Calculated properties

Crystal; Space group; System; expt.; Theory; Remark; Result
ordered Cd₀.₆Zn₀.₄O; R-3m, no. 166; +1% uniaxial strain along [0001]; -; GGA-PBE; -; "lattice parameter along the a axis 3.226 Å; c-axis lattice parameter 40.52 Å; mass density 7.474 g/cm3; average nearest-neighbour interatomic distance 2.268 Å; minimum first-shell coordination distance d_min of Cd 2.357 Å; maximum first-shell bond length around cadmium 2.375 Å"
MgZn₂Se₃; P3m1, no. 156; -; -; GGA-PBEsol; -; "elastic stiffness constant C13 36.66 GPa; elastic stiffness constant C33 102.8 GPa; elastic stiffness constant C44 17.72 GPa; VRH Poisson's ratio 0.331; aggregate compressional wave velocity V_P 4.368 km s⁻¹; polycrystalline shear wave velocity 2.196 km s⁻¹"
SnSiC2; R3m; -; -; PET-MAD-S 1.6+D3(BJ) (machine-learned potential); -; formation energy 0.34 eV per atom
Al2Ga2P3As; Pm; -0.8% uniaxial strain along [100]; -; GFN1-xTB (tight binding); -; "ΔE vs. the undeformed cell 0.550 meV atom⁻¹; uniaxial stress σ (positive in tension) -1.025 GPa"
MgAl₂H₈; -; free-standing 2D crystal, +1.5% biaxial strain in its plane; -; r2SCAN meta-GGA; -; ionization potential (IP) 8.15 eV
rutile WO₂; -; -; WO2 (P21/c): volume 11.09 Å³/atom (diffraction); GGA-PBEsol; doubtful; atomic volume 10.9 Å³/atom
alpha-NiS; P63/mmc; +3.6% biaxial strain in the (0001) plane; -; r2SCAN meta-GGA; -; softest optical mode frequency at q = 0 (negative if unstable) 38.92 cm^-1
Bi₂Te₃; -; free-standing 2D crystal, +1% uniaxial strain along a shortest lattice vector; -; GGA-PBEsol; -; "ΔE vs. the undeformed cell 0.495 meV atom⁻¹; 2D uniaxial stress σ (positive in tension) 0.501 N/m"
ordered Ga₀.₅Al₀.₅N; P3m1, no. 156; -; -; HSE06@PBE; -; computed E_g^dir 4.096 eV
Li₂BiAsF₁₂; P-1, no. 2; +1% uniaxial strain along [001], other dimensions held; -; GGA-PBE; -; computed electronic band gap 2.76 eV
Au₂AgSn; P-6m2, no. 187; -; -; GGA-PBEsol; -; "mass density 12.15 g/cm3; lattice parameter along the a axis 4.200 Å; average of the 6 shortest interatomic distances from the Ag site 2.785 Å"
SrCaTi₂O₆; Pmm2, no. 25; -; -; GGA-PBEsol; -; computed electronic band gap 1.99 eV
In₄GaAlN₆; Cm, no. 8; +2% uniaxial strain along [001]; -; revPBE; -; atomic volume 14.9 Å³/atom
InGaSeTe; Ima2, no. 46; -; -; DFT-LDA; -; m_h* (harmonic average over directions) 0.304 m_0
NiAuSi₄; P4/mmm, no. 123; at 1.5 GPa; -; GGA-PBE; -; "lattice parameter along the a axis 3.893 Å; c-axis lattice parameter 6.195 Å; mass density 6.510 g/cm3; average nearest-neighbour interatomic distance 2.414 Å; minimum first-shell coordination distance d_min of Au 2.607 Å; maximum first-shell bond length around gold 2.607 Å"
TiO₂-II; Pbcn, no. 60; -0.5% uniaxial strain along [001]; unstrained TiO2 (P42/mnm): volume 10.41 Å³/atom (diffraction); SevenNet-l3i5+D3(BJ) (machine-learned potential); -; atomic volume 10.3 Å³/atom
SbBN₂; P-62m, no. 189; -; -; rev-vdW-DF2; -; formation energy 0.34 eV per atom
ordered HgS₀.₅Te₀.₅; R3m, no. 160; +1.5% uniaxial strain along [11-20], other dimensions held; -; TPSS; -; computed electronic band gap 0.00 eV
ScTaSnAs; Pmmn, no. 59; -; -; r2SCAN meta-GGA; -; electronic DOS in a window of about ±0.2 eV centered on the Fermi energy 0.606 states/eV per atom
InGaPAs; P3m1, no. 156; -; -; GGA-PBEsol; -; atomic volume 24.0 Å³/atom
WZrTe4; -; sheet; -; DFT-LDA; -; computed electronic band gap 0.00 eV
BaTaPO₂; P4/mmm, no. 123; -; -; SevenNet-l3i5 (machine-learned potential); -; "Voigt–Reuss–Hill shear modulus 77.89 GPa; Hill-averaged Young's modulus 197.8 GPa; elastic stiffness constant C11 288.0 GPa; elastic stiffness constant C12 116.0 GPa; elastic stiffness constant C13 50.36 GPa; elastic stiffness constant C33 283.6 GPa"
ordered HfSi₀.₇₅Ge₀.₂₅; P2/m, no. 10; at 10 GPa; -; GGA-PBE; -; atomic volume 16.8 Å³/atom
ferruccite (NaBF₄); Cmcm, no. 63; -0.5% biaxial strain in the (100) plane; "NaBF4 (Cmcm): a = 6.842, b = 6.272, c = 6.795 Å (293 K, synchrotron powder XRD, on the paper's own axes); unstrained NaBF4 (ferruccite, Cmcm): density 2.5 g/cm³"; GGA-PBEsol; -; "lattice parameter along the a axis 6.851 Å; lattice constant b 6.140 Å; c-axis lattice parameter 6.816 Å; mass density 2.544 g/cm3; average nearest-neighbour interatomic distance 1.553 Å; minimum first-shell coordination distance d_min of F 1.403 Å"
ordered Ge₀.₂Si₀.₈C; P3m1, no. 156; -; -; DFT-LDA; -; m_h* (harmonic average over directions) 0.557 m_0
Ga₂Al₂B₃As₇; I-4m2, no. 119; +1.2% uniaxial strain along [100]; -; GGA-PBEsol; -; atomic volume 18.7 Å³/atom
GaAl₂P₂As; P3m1, no. 156; -; -; GGA-PBEsol; -; formation energy -0.46 eV per atom
body-centered cubic Ag; -; -; Ag (cubic close-packed, Fm-3m): density 10.5 g/cm³; GGA-PBE; -; "mass density 9.948 g/cm3; lattice parameter along the a axis 3.302 Å"
ReBiO4; Cmcm; -3% uniaxial strain along [001]; unstrained ReBiO4 (Cmcm): volume 13.20 Å³/atom (diffraction); DFT-LDA; -; atomic volume 12.9 Å³/atom
NbMoO5; Amm2; -1.5% uniaxial strain along [001], other dimensions held; -; SevenNet-0 (machine-learned potential); -; "ΔE vs. the undeformed cell 2.676 meV atom⁻¹; uniaxial stress σ (positive in tension) -4.077 GPa"
CoFe₂O₄; Fd-3m, no. 227; +0.5% biaxial strain in the (001) plane; -; rigid-ion Morse (force field); -; "ΔE vs. the undeformed cell 0.339 meV atom⁻¹; mean in-plane stress (negative in compression) 1.041 GPa"
FeTaO₂Se₂; P2/m, no. 10; -1.5% uniaxial strain along [001]; -; GGA-PBEsol; -; "electronic DOS in a window of about ±0.4 eV centered on the Fermi energy 0.523 states/eV per atom; max. atomic spin moment m_s 3.071 μB; ΔE vs. the undeformed cell 1.068 meV atom⁻¹; uniaxial stress σ (positive in tension) -1.365 GPa"